DFT results

the study of adsorption in HSE06+D4 (starting from r2SCAN+rVV10's structures) run on AuSbTe(100) slab in C2/m finished: energy of adsorption of hydrogen from D4-corrected HSE06 = 0.33 eV
r2SCAN run on Tb2Rh3Ge in R-3m finished: calculated density = 10.99 g/cm^3, energy above the convex hull of competing phases = -26 meV/atom, density of states at the Fermi energy = 0.51 per eV per atom
r2SCAN run on Ba2Rh2Pb in Immm finished: net magnetization = 0.00 Bohr magnetons per atom
the study of a defect (r2SCAN, against HSE06's band edges) run on ordered Sr0.75Ca0.25O in Pm-3m, interstitial magnesium finished: defect formation enthalpy at mid-gap EF under the growth conditions most favourable to the defect = 0.89 eV, formation energy of the interstitial with the Fermi level at midgap, referenced to the pure element = 0.78 eV
r2SCAN run on Ta3In in Pm-3n, (310) surface finished: surface energy σ = 2.24 J m-2
r2SCAN+rVV10 run on BaCuTe2 in P21/c finished: net magnetization = 0.00 Bohr magnetons per atom
r2SCAN run on Mg15Hf48FeN16 in Fmm2, no spin finished: calculated density = 10.89 g/cm^3, cohesion energy = 5.89 eV/atom, density of states at the Fermi energy = 0.517 per eV per atom
r2SCAN+rVV10 run on half-Heusler MgCuSb finished: ΔEf = -0.33 eV/atom
r2SCAN run on Y9In3O2 in P-3m1 finished: ΔEf = -1.21 eV/atom
r2SCAN+rVV10 run on alpha-AgSbS2 in C2/c finished: bulk modulus K = 32 GPa
r2SCAN run on NbSi in Pnma finished: volume = 15.4 Å³/atom
r2SCAN run on SrY2Se3(10-12) slab in P-3m1 finished: electron work function = 2.11 eV
r2SCAN run on Na2ZnNb(PO4)3 in Cc, gap: HSE06, wavelength: 589, thickness: 500 finished: calculated Kane energy EP of the lowest direct interband transition = 0.01 eV
r2SCAN run on Pd2Ge(001) slab in I4/mmm finished: surface energy σ = 1.23 J m-2
r2SCAN+rVV10 run on wurtzite-stannite Cu2HgGeS4 in Pmn21 finished: volume = 19.6 Å³/atom; vs observed: Cu2HgGeS4 (I-42m): volume 19.84 Å³/atom (diffraction)
r2SCAN+rVV10 run on zinc-blende ZnSe in F-43m finished: donor level depth EC − ED (hydrogenic model) = 20.8 meV, orbit radius of a donor electron in the hydrogenic model = 37.1 Å, static relative permittivity εr screening a point charge = 9.3